{"compound": "tetragonal In12 La3 Pd1", "space_group": "No. 123", "method": "r2SCAN meta-GGA", "mean atomic volume [Å^3/atom]": 25.6}
{"compound": "LiCdNp2O8", "space_group": "C2/m", "method": "r2SCAN meta-GGA", "mean atomic volume [Å^3/atom]": 13.3}
{"compound": "C16H28CuN4O14", "space_group": "P-1", "method": "r2SCAN+rVV10", "mean atomic volume [Å^3/atom]": 8.4}
{"compound": "orthorhombic Ge2 Mg1 Pt1", "space_group": "No. 63", "method": "r2SCAN meta-GGA", "mean atomic volume [Å^3/atom]": 17.5}
{"compound": "orthorhombic C1 Li1 N1", "space_group": "No. 62", "method": "r2SCAN meta-GGA", "mean atomic volume [Å^3/atom]": 17.5, "measured": "volume = 17.69 Å³/atom (diffraction)"}
{"compound": "trigonal Hf1 K2 O6 Sb2", "space_group": "No. 164", "method": "r2SCAN+rVV10", "mean atomic volume [Å^3/atom]": 18.6}
{"compound": "hexagonal Ca3 Ge2 Pt1 Sn3", "space_group": "No. 189", "method": "r2SCAN meta-GGA", "mean atomic volume [Å^3/atom]": 23.7}
{"compound": "rhombohedral Np1 S2 Th1", "space_group": "No. 166", "method": "r2SCAN meta-GGA", "mean atomic volume [Å^3/atom]": 22.8}
{"compound": "triclinic Mg3 Sc1 Y1", "space_group": "No. 2", "method": "r2SCAN meta-GGA", "mean atomic volume [Å^3/atom]": 25.0}
{"compound": "tetragonal Cr2 Ir3 Mg1", "space_group": "No. 123", "method": "r2SCAN meta-GGA", "mean atomic volume [Å^3/atom]": 14.1}
{"compound": "triclinic Ce1 Cl8 Na2 Np1", "space_group": "No. 2", "method": "r2SCAN+U", "mean atomic volume [Å^3/atom]": 29.7}
{"compound": "monoclinic Ce1 Np5 S6", "space_group": "No. 12", "method": "r2SCAN meta-GGA", "mean atomic volume [Å^3/atom]": 22.8}
{"compound": "Ag2Au9Ga4", "space_group": "P-3m1", "method": "r2SCAN meta-GGA", "mean atomic volume [Å^3/atom]": 18.0}
{"compound": "cubic Bi3 Rh1", "space_group": "No. 204", "method": "r2SCAN+rVV10", "mean atomic volume [Å^3/atom]": 28.1}
{"compound": "CaAg10In2", "space_group": "Fmmm", "method": "r2SCAN meta-GGA", "mean atomic volume [Å^3/atom]": 19.8}
{"compound": "orthorhombic Mg2 Nb1 Rh2", "space_group": "No. 65", "method": "r2SCAN meta-GGA", "mean atomic volume [Å^3/atom]": 17.5}